Computed values

## WZnAl2 [I-4m2, tetragonal]
DFT (PBEsol) results
elastic constant C33: 308.8 GPa
elastic constant C44: 112.8 GPa
Poisson's ratio (Hill average): 0.219
longitudinal speed of sound in a polycrystal: 5.919 km/s
transverse speed of sound in a polycrystal: 3.549 km/s
elastic Debye temperature: 480.2 K

## LiAlO2 [I-42d, tetragonal], ordered variant in I-42d
HSE06 hybrid DFT results
calculated band gap: 6.96 eV

## VPt4Ge3 [I4/mmm, tetragonal]
PET-OMat-S (machine-learned potential) results
lowest optical phonon at the zone centre (negative if imaginary): -62.91 cm⁻¹

## NaYbF3 [Pm-3m, cubic]
DFT (PBEsol) results
remark: 4f levels left out
median energy of the optical transitions: 13.27 eV
density of states within about 0.2 eV of the Fermi level: 4.014 states/eV per atom

## Co2Pt4AuCu [P4mm, tetragonal], biaxially strained by +3% in the (110) plane, cell otherwise fixed
PET-OMat-S (machine-learned potential) results
energy relative to the unstrained cell: 29.40 meV/atom
mean in-plane stress, positive in tension: 10.18 GPa

## Mn3Al2Ge [Cmmm, orthorhombic]
HSEsol results
calculated band gap: 0.00 eV

## TaRu8 [I4/mmm, tetragonal], uniaxial [001] strain of +1%
r2SCAN meta-GGA results
volume: 14.1 Å³ per atom

## In4GaAs4Bi [R3m, rhombohedral]
HSEsol results
calculated band gap: 0.00 eV

## NbSn3S3Se5 [P3m1, trigonal], at 1 GPa
SCAN results
density of states within about 0.4 eV of the Fermi level: 0.377 states/eV per atom

## Hf2Mn3Ni [R-3m]
PET-OMat-S (machine-learned potential) results
formation energy: -0.33 eV per atom

## ordered RhIn0.2Al0.8 [P4/mmm, tetragonal]
BEEF-vdW results
remark: doubtful: it includes the strain energy of another functional's geometry
formation energy: -0.94 eV per atom

## Zr2Nb2C3 [C2/m, monoclinic]
PBEsol+DMFT results
largest lasting moment of a d shell in the paramagnet: 0.050 μB
largest instantaneous moment of a d shell: 1.669 μB
mass enhancement of the quasiparticles: 1.050

## C5H5Cl3Ti [P21/m], at 0.5 GPa
rVV10 results
volume: 13.5 Å³ per atom
measured: C5H5Cl3Ti (P21/m) at ambient pressure: volume 14.71 Å³/atom (296 K, diffraction)

## Au5FCl4 [I4/mmm, tetragonal]
SevenNet-l3i5+D3(BJ) (machine-learned potential) results
formation energy: 0.06 eV per atom

## BaTiSe3 [P3m1]
PET-OMat-S (machine-learned potential) results
volume: 27.8 Å³ per atom

## cotunnite HfO2 [Pnma], -3% biaxial strain in the (001) plane
HSE06 hybrid DFT results
calculated band gap: 4.84 eV
measured: unstrained HfO2 (phase not stated): band gap 5.65 eV (300 K)

## Mg2Ta2O7 [Fd-3m, cubic]
SCAN results
mean electron effective mass: 0.52 electron masses

## Ga3BN2P2 [Pm]
DFT (PBEsol) results
calculated band gap: 0.00 eV

## In3AlP2Sb2 [Cm, monoclinic]
r2SCAN meta-GGA results
remark: doubtful
hole mass (harmonic mean over directions): 0.352 m_e

## GdSc2ZnN [P4/mmm, tetragonal]
r2SCAN meta-GGA results
lowest optical phonon at the zone centre (negative if imaginary): 87.70 cm⁻¹

## PuPd2Si2 [I4/mmm], +2.4% biaxial strain in the (110) plane
DFT (PBEsol) results
remark: doubtful: the result may have an error that comes from the set-up or the analysis
largest spin moment on one atom: 4.846 μB

## Ga4BP5 [I-4m2, tetragonal]
SCAN+rVV10 results
formation energy: -0.32 eV per atom

## HfZr5GaSb2 [Amm2, orthorhombic], (001) in-plane biaxial strain of -1%
r2SCAN meta-GGA results
lattice constant a: 3.888 Å
lattice constant b: 13.05 Å
lattice constant c: 7.660 Å
density: 8.099 g/cm³
mean distance to the nearest neighbour: 2.850 Å
shortest distance from Hf to its first shell of neighbours: 2.682 Å

## RhCo3 [P-6m2, hexagonal], +1% [0001] uniaxial strain, lateral dimensions fixed
DFT (PBEsol) results
calculated band gap: 0.00 eV

## Ni3Si [Pm-3m], -1% biaxial strain in the (110) plane
DFT-LDA results
calculated band gap: 0.00 eV
measured: unstrained Ni3Si (Pm-3m): band gap 0 eV (metallic, no gap)

## BeSe2 [Pa-3, cubic], at 2 GPa
rMS-RPBEl results
enthalpy relative to the Pnnm structure: -28.49 meV/atom

## Zr6ZnSb2 [P-62m, hexagonal], at 1 GPa
DFT (PBEsol) results
volume: 21.1 Å³ per atom

## LiLu2NbO6 [P2_1/c, monoclinic], biaxially strained by +1.6% in the (010) plane, cell otherwise fixed
HSE06 hybrid DFT results
mean electron effective mass: 1.35 electron masses

## LaLiIn5 [P4/mmm, tetragonal]
HSE06 hybrid DFT results
density of states within about 0.2 eV of the Fermi level: 0.269 states/eV per atom

## LiMnBi [P4/nmm, tetragonal]
PBEsol+DMFT results
remark: not the ground state
largest lasting moment of a d shell in the paramagnet: 3.879 μB
largest instantaneous moment of a d shell: 3.964 μB

## InGaB2N4 [P3m1, trigonal]
MACE-MPA-0 (machine-learned potential) results
formation energy: -0.20 eV per atom

## Zn2MnO3 [P-3m1]
PET-OMat-S (machine-learned potential) results
volume: 10.6 Å³ per atom